hexagonal Laves phase YOs2: theory against experiment

Band gap. Calculations give 0.00 eV with LAK, 0.00 eV with PBE, 0.00 eV with r2SCAN+rVV10, 0.00 eV with LDA, 0.00 eV with AM05, 0.00 eV with optB88-vdW, 0.00 eV with PBEsol, 0.00 eV with TPSS, 0.00 eV with vdW-DF and 0.00 eV with r2SCAN. Measurements give 0 eV (C14, a metal, no gap).

Lattice constant c. Calculations give 8.748 Å with LDA, 8.904 Å with r2SCANh, 8.832 Å with SCAN, 8.874 Å with PBE, 8.93 Å with r2SCAN, 8.986 Å with PBE0, 9.107 Å with vdW-DF2, 9.064 Å with B3LYP, 8.858 Å with HSE06+D3, 8.924 Å with RPBE, 8.971 Å with HSE06, 8.878 Å with r2SCAN+D3, 8.894 Å with r2SCAN+D4 and 8.784 Å with PBEsol. In the lab it is 8.79 Å (hexagonal Laves C14, MgZn2-type, 300 K, powder XRD) and 8.786 Å (MgZn2 type (C14)).

Formation energy. Calculations give -0.315 eV/atom with rVV10, -0.303 eV/atom with BEEF-vdW, -0.332 eV/atom with r2SCAN, -0.28 eV/atom with PBEsol, -0.409 eV/atom with SCAN, -0.298 eV/atom with PBE, -0.295 eV/atom with LDA, -0.318 eV/atom with vdW-DF3-opt2, -0.275 eV/atom with HSE06, -0.308 eV/atom with r2SCAN+rVV10, -0.304 eV/atom with r2SCAN0, -0.274 eV/atom with PBE0, -0.323 eV/atom with SevenNet-0 (machine-learned potential) and -0.324 eV/atom with r2SCAN+D4. Measurements give -74.4 kJ/mol, or -0.257 eV/atom (formation enthalpy, powder, direct synthesis calorimetry at 1473 K).

Debye temperature. Calculations give 240 K with r2SCAN. Experiment gives 291 K (hexagonal Laves C14, MgZn2-type, calorimetric, low-temperature heat capacity).

Lattice constant a. Calculations give 5.27 Å with vdW-DF-cx, 5.261 Å with r2SCAN+D4, 5.374 Å with BLYP, 5.194 Å with HSEsol, 5.251 Å with PBEsol, 5.239 Å with SCAN, 5.221 Å with LDA, 5.298 Å with B3LYP, 5.267 Å with r2SCAN, 5.279 Å with PBE+D3, 5.227 Å with HSE06, 5.291 Å with optB86b-vdW, 5.225 Å with PBE0 and 5.316 Å with PBE. Measurements give 5.307 Å (MgZn2 type (C14)).